With DFT-r2SCAN, we obtain for a 2D sheet of niobium diselenide (NbSe2) (uniaxial strain εxx = +3%, x ∥ shortest lattice vector) a density of states within about 0.2 eV of the Fermi level of 0.674 states/eV per atom, an energy relative to the unstrained cell of 6.746 meV/atom and a uniaxial stress, positive in tension of 2.185 N/m.
With DFT-PBE, we obtain for AuCuNiSn (F-43m, #216) a density of states within about 0.2 eV of the Fermi level of 0.530 states/eV per atom and a mean Fermi velocity of 6.190 10⁵ m/s.
With DFT (LDA), we obtain for silver gallium oxide (AgGaO2) (R3m, #160) (remark: doubtful) a density of states within about 0.2 eV of the Fermi level of 0.186 states/eV per atom.
Calculations on Sb (Im-3m) with PBE+D3(BJ) yield a density of states within about 0.2 eV of the Fermi level of 0.601 states/eV per atom.
Calculations on fluorite-type zirconium dihydride with DFT-PBE yield a density of states within about 0.2 eV of the Fermi level of 0.466 states/eV per atom and a mean Fermi velocity of 2.573 10⁵ m/s.
With DFT-PBEsol, we obtain for IrPt3GeSi3 (R3, #146) (at a pressure of 4.5 GPa) a density of states within about 0.2 eV of the Fermi level of 0.260 states/eV per atom.
With DFT-PBE, we obtain for AgCu5Pb2 (Amm2, #38) (constrained to the AgCu5Sn2 lattice) a density of states within about 0.2 eV of the Fermi level of 0.281 states/eV per atom.
Calculations on AgIn (P3m1, #156) (-0.8% strain applied along the [0001] axis) with DFT-r2SCAN (remark: doubtful) yield a density of states within about 0.2 eV of the Fermi level of 0.303 states/eV per atom.
With DFT-r2SCAN, we obtain for B2 nickel monosilicide a density of states within about 0.2 eV of the Fermi level of 0.258 states/eV per atom, a mean Fermi velocity of 6.919 10⁵ m/s and an energy relative to the P213 structure of 131.0 meV/atom.
Calculations on TiTa2Si6 (C222, #21) (-3% strain applied along the [010] axis) with DFT-PBEsol yield a density of states within about 0.2 eV of the Fermi level of 0.229 states/eV per atom, an energy relative to the unstrained cell of 15.67 meV/atom and a uniaxial stress, positive in tension of -12.11 GPa.
Calculations on AuCd3 (Pm-3m, #221) (+1.6% biaxial strain in (001), no Poisson relaxation) with vdW-DF-cx yield a density of states within about 0.2 eV of the Fermi level of 0.303 states/eV per atom.
With DFT-PBE, we obtain for SrPd2Ge2 (I4/mmm, #139) a density of states within about 0.2 eV of the Fermi level of 0.565 states/eV per atom.
Calculations on CdSiTe2 (P-6m2, #187) with DFT (LDA) (remark: doubtful) yield a density of states within about 0.2 eV of the Fermi level of 0.136 states/eV per atom.
With DFT (LDA), we obtain for Sc2AlP3 (P-6m2, #187) (at a pressure of 7.5 GPa) a density of states within about 0.2 eV of the Fermi level of 0.194 states/eV per atom.
Calculations on Fe4Co3Ni (Im-3m, #229) (-1% strain applied along the [111] axis) with DFT-PBE yield a density of states within about 0.2 eV of the Fermi level of 1.065 states/eV per atom, a spin polarisation near the Fermi level of -71.74 %, a largest spin moment on one atom of 2.742 μB, an energy relative to the unstrained cell of 1.141 meV/atom and a uniaxial stress, positive in tension of -3.128 GPa.
Calculations on Mo3SiC4 (P-43m, #215) with DFT-r2SCAN yield a density of states within about 0.2 eV of the Fermi level of 0.623 states/eV per atom.
Calculations on Nb2CSi (R-3m, #166) with DFT-PBEsol yield a density of states within about 0.2 eV of the Fermi level of 0.679 states/eV per atom and a mean Fermi velocity of 4.895 10⁵ m/s.
Calculations on HfNbTa2Si2 (Amm2) (at 6 GPa) with DFT-r2SCAN yield a density of states within about 0.2 eV of the Fermi level of 0.625 states/eV per atom.
Calculations on MoTi3Ge4 (R3, #146) (constrained to the MoMn3Ge4 lattice) with DFT-PBE yield a density of states within about 0.2 eV of the Fermi level of 0.648 states/eV per atom.
Calculations on HfTi2IrSi4 (Pm, #6) (-1.2% biaxial strain parallel to (001)) with SCAN yield a density of states within about 0.2 eV of the Fermi level of 0.459 states/eV per atom.
Calculations on TiSSe (P-6m2, #187) with optB88-vdW (remark: doubtful) yield a density of states within about 0.2 eV of the Fermi level of 0.310 states/eV per atom.
Calculations on hafnium carbide (HfC) (Fm-3m, #225) (constrained to the NbC lattice) with rSCAN yield a density of states within about 0.2 eV of the Fermi level of 0.121 states/eV per atom.
With DFT-PBE, we obtain for niobium dioxide (NbO2) (P42/mnm, #136) (constrained to the TiO2 lattice) a density of states within about 0.2 eV of the Fermi level of 0.603 states/eV per atom.
Calculations on hcp cobalt (P63/mmc, #194) (+0.8% biaxial strain parallel to (0001)) with DFT-r2SCAN yield a density of states within about 0.2 eV of the Fermi level of 0.772 states/eV per atom, a mean Fermi velocity of 3.599 10⁵ m/s, a spin polarisation near the Fermi level of -67.49 %, a largest spin moment on one atom of 1.901 μB, an energy relative to the unstrained cell of 1.992 meV/atom and a mean in-plane stress, positive in tension of 3.852 GPa. Experimentally, unstrained Co (P63/mmc) has an ordered moment of 1.71 μB (powder, for Co).
Calculations on WHfS2Te2 (P-6m2, #187) (+1% biaxial strain in (0001), no Poisson relaxation) with rev-vdW-DF2 yield a density of states within about 0.2 eV of the Fermi level of 0.464 states/eV per atom.
With AM05, we obtain for Pt3N (P6322) a density of states within about 0.2 eV of the Fermi level of 0.414 states/eV per atom.
Calculations on BeAg2SiC2 (P-6m2, #187) with DFT (LDA) yield a density of states within about 0.2 eV of the Fermi level of 0.265 states/eV per atom.
With DFT (LDA), we obtain for Co3PdTe4 (P2/m, #10) (-3.6% biaxial strain in (100), no Poisson relaxation) (remark: doubtful) a density of states within about 0.2 eV of the Fermi level of 0.889 states/eV per atom.
Calculations on Fe2PBi (P-6m2, #187) (at a pressure of 2.5 GPa) with DFT-PBE yield a density of states within about 0.2 eV of the Fermi level of 1.119 states/eV per atom, a mean Fermi velocity of 2.135 10⁵ m/s, a spin polarisation near the Fermi level of -65.70 % and a largest spin moment on one atom of 1.048 μB.
With DFT-PBEsol, we obtain for ordered Si0.5Sn0.5 (P63/mmc, #194) a density of states within about 0.2 eV of the Fermi level of 0.499 states/eV per atom.
With DFT-PBEsol, we obtain for La2AgPb (P4/mmm, #123) (at a pressure of 6 GPa) (remark: doubtful: the average over energy may be far from the value at the Fermi level itself, and can even change the other way) a density of states within about 0.2 eV of the Fermi level of 0.841 states/eV per atom.
With DFT-r2SCAN, we obtain for TiNbC2 (P4/mmm, #123) a density of states within about 0.2 eV of the Fermi level of 0.310 states/eV per atom, a mean Fermi velocity of 6.557 10⁵ m/s, a shear modulus (Hill average) of 208.8 GPa, a Young's modulus (Hill average) of 505.3 GPa, an elastic constant C11 of 563.1 GPa and an elastic constant C12 of 173.6 GPa.